Calculated properties

HSE06 gives Li3PSe4 (P-43m) (on the lattice of Li3PS4) a calculated smallest direct gap of 3.022 eV.
MS2 gives Na2LiSbSe4 (I-4, #82) a calculated smallest direct gap of 2.023 eV.
DD-RSH-CAM gives Tl2Ga3P3S3 (Pm, #6) a calculated smallest direct gap of 1.669 eV.
HSE06 predicts that PbGeO4 (I41md) (on the lattice of SnGeO4) has a calculated smallest direct gap of 2.392 eV.
WC predicts that Cu2YGaS4 (I-4, #82) has a calculated smallest direct gap of 1.517 eV.
HSE06 predicts that CsIO3 (Pmn21, #31) has a calculated smallest direct gap of 4.480 eV. As measured, CsIO3 (R3m) has a band gap of 4.2 eV (powder).
rSCAN predicts that CaAuF5 (P-1, #2) (biaxially strained by -0.5% in the (001) plane) has a calculated smallest direct gap of 2.978 eV.
RS-DDH gives CaGeCl4 (C2/m, #12) a calculated smallest direct gap of 5.077 eV.
PBEsol predicts that Cs2SeI4 (I4/mmm, #139) ((001) plane strained biaxially by +2.4%, remaining dimensions unchanged) has a calculated smallest direct gap of 1.624 eV.
DD-RSH-CAM gives AgBiSTe (R3m, #160) a calculated smallest direct gap of 1.598 eV.
r2SCAN gives LiH2N (Cm, #8) a calculated smallest direct gap of 3.562 eV.
DD-PBE0 gives Ba2Sb2S5 (P21/c, #14) a calculated smallest direct gap of 2.378 eV.
r2SCAN gives GeS2 (I-42d, #122) (biaxially strained by -1.5% in the (001) plane) a calculated smallest direct gap of 3.115 eV.
vdW-DF-cx predicts that YScAlN3 (P3m1, #156) (+2% uniaxial deformation along [0001]) has a calculated smallest direct gap of 1.466 eV.
HISS gives rock-salt ZnO (-1.5% uniaxial deformation along [111], cell otherwise fixed) a calculated smallest direct gap of 5.187 eV. As measured, unstrained ZnO (P63mc) has a band gap of 3.4 eV (298 K).
mBJ gives AlB2N3 (I-4m2, #119) (6 GPa) a calculated smallest direct gap of 5.055 eV.